Computed values

| Compound | Space group | System | experiment | Theory | Remark | Result |
|---|---|---|---|---|---|---|
| YScAlN3 | I4mm | - | - | DFT (PBEsol) | - | softest optical mode frequency at q = 0 (negative if unstable) -199.5 cm⁻¹ |
| MgZnSi2O6 | R3 | - | - | SevenNet-0+D3(BJ) (machine-learned potential) | - | softest optical mode frequency at q = 0 (negative if unstable) 154.7 cm⁻¹ |
| GeSiO4 | Cmmm | uniaxial [001] strain of +2.4%, laterally clamped | - | DFT (PBEsol) | - | softest optical mode frequency at q = 0 (negative if unstable) 194.5 cm⁻¹; direction-averaged optical dielectric constant 4.002 |
| AlBN2 | P3m1 | (0001) biaxial strain, ε = +3% | - | DFT (PBEsol) | - | softest optical mode frequency at q = 0 (negative if unstable) 299.4 cm⁻¹; direction-averaged optical dielectric constant 4.972 |
| MgCdPb2O6 | R3 | - | - | PET-MAD-S 1.6 (machine-learned potential) | - | softest optical mode frequency at q = 0 (negative if unstable) 98.80 cm⁻¹ |
| CdHgZn2S4 | P3m1 | - | - | r2SCAN meta-GGA | - | softest optical mode frequency at q = 0 (negative if unstable) 27.68 cm⁻¹ |
| Ga2TeSe | P-6m2 | - | - | PBE+D3(BJ) | - | softest optical mode frequency at q = 0 (negative if unstable) 18.33 cm⁻¹ |
| Ti2MoN3 | P-3m1 | - | - | SevenNet-0 (machine-learned potential) | - | softest optical mode frequency at q = 0 (negative if unstable) 96.89 cm⁻¹ |
| ScNiZn2 | Fm-3m | - | - | MACE-MPA-0 (machine-learned potential) | - | softest optical mode frequency at q = 0 (negative if unstable) 117.3 cm⁻¹ |
| Mn3Co2Ni7 | P2/m | - | - | MACE-MPA-0 (machine-learned potential) | - | softest optical mode frequency at q = 0 (negative if unstable) 108.6 cm⁻¹ |
| Ta3NbN4 | P3m1 | - | - | MACE-MPA-0 (machine-learned potential) | - | softest optical mode frequency at q = 0 (negative if unstable) 48.06 cm⁻¹ |
| ThO2 | Fm-3m | +2% biaxial strain in the (001) plane, other dimensions held | unstrained ThO2 (Fm-3m): electronic permittivity 4.3 (square of refractive index above lattice frequencies); unstrained ThO2 (thorianite, Fm-3m): refractive index 2.2 (at 589 nm) | PBEsol+D3(BJ)-ATM | - | softest optical mode frequency at q = 0 (negative if unstable) 257.3 cm⁻¹; direction-averaged optical dielectric constant 4.891; directionally averaged long-wavelength refractive index 2.211; refractive index difference ne − no -0.022 |
| GeSb2Se2Te2 | I-4m2 | - | - | PET-OMAD-S (machine-learned potential) | - | softest optical mode frequency at q = 0 (negative if unstable) -97.97 cm⁻¹ |
| NaZnAs | P4/nmm | (001) biaxial strain, ε = +2.25% | - | DFT-LDA | - | softest optical mode frequency at q = 0 (negative if unstable) 63.18 cm⁻¹ |
| LaRe3Si2 | P6/mmm | - | - | SevenNet-l3i5 (machine-learned potential) | doubtful: it relaxed to a cell whose proportions differ from the given one's by over 8% | softest optical mode frequency at q = 0 (negative if unstable) 30.21 cm⁻¹ |
| Mg2SnGeO6 | R3 | - | - | DFT (PBE) | - | softest optical mode frequency at q = 0 (negative if unstable) 196.1 cm⁻¹; direction-averaged optical dielectric constant 4.161; directionally averaged long-wavelength refractive index 2.040; refractive index difference ne − no 0.019 |
| CoPtCu4 | R-3m | - | - | MACE-MPA-0 (machine-learned potential) | - | softest optical mode frequency at q = 0 (negative if unstable) 42.48 cm⁻¹ |
| NiRu2Zn | P4/mmm | - | - | DFT (PBEsol) | - | softest optical mode frequency at q = 0 (negative if unstable) 127.4 cm⁻¹ |
| rock-salt MgO | - | uniaxially strained by -0.75% along [110] | unstrained MgO (Fm-3m): refractive index 1.7227 (polycrystal, at 1000 nm, 293 K); unstrained MgO (cubic, Fm-3m): electronic permittivity 2.964 | DFT (PBE) | - | softest optical mode frequency at q = 0 (negative if unstable) 363.4 cm⁻¹; direction-averaged optical dielectric constant 3.157; directionally averaged long-wavelength refractive index 1.777 |
| CsBa2PI2 | P-6m2 | [0001]–[11-20] shear strain: +2.25% | - | PBE+D3 | - | softest optical mode frequency at q = 0 (negative if unstable) 31.48 cm⁻¹ |
| Ba2SrTi3O9 | P-3m1 | - | - | rigid-ion Morse (force field) | - | softest optical mode frequency at q = 0 (negative if unstable) 119.7 cm⁻¹ |
| SnGeSi4 | P3m1 | -1.5% uniaxial strain along [1-100] | - | GFN1-xTB (tight binding) | - | softest optical mode frequency at q = 0 (negative if unstable) 41.54 cm⁻¹ |
| Fe2Co3Pd3 | Pmmm | - | - | EAM (force field) | - | softest optical mode frequency at q = 0 (negative if unstable) 113.2 cm⁻¹ |
| InGaAlP3 | P3m1 | - | - | GFN1-xTB (tight binding) | - | softest optical mode frequency at q = 0 (negative if unstable) 50.27 cm⁻¹ |